Simulation summary

- LaPbPt (No. 189): linear response in r²SCAN electron-phonon coupling constant λ (r2SCAN) 0.34
- Ge3KP3 (No. 26): r²SCAN+rVV10 atomic volume 25.1 A^3/atom
- BeLiSb (No. 216): DFT (r2SCAN) crystallographic density Dx 4.17 g/cm3, energy above the convex hull of competing phases 101 meV atom⁻¹, cohesion energy 2.88 eV atom⁻¹
- AlRe2Si2 (No. 139): DFT (r2SCAN) crystallographic density Dx 11.35 g/cm3, energy above the convex hull of competing phases 44 meV atom⁻¹, cohesion energy 6.01 eV atom⁻¹, density of states at the Fermi energy 0.60 per eV per atom
- CsFI2O5 (No. 8): r²SCAN+rVV10 static εr 7.2
- N4STi5 (No. 166): DFT (PBEsol) resistivity ρ at 300 K 60.6 μΩ cm
- TlInSe2 (P63/mmc): r²SCAN+rVV10 atomic volume 26.7 A^3/atom [expt.: TlInSe2 (I4/mcm): volume = 27.90 Å³/atom (diffraction)]
- CaGe2Ni (No. 63): DFT (r2SCAN) magnetization M 0.00 Bohr magnetons per atom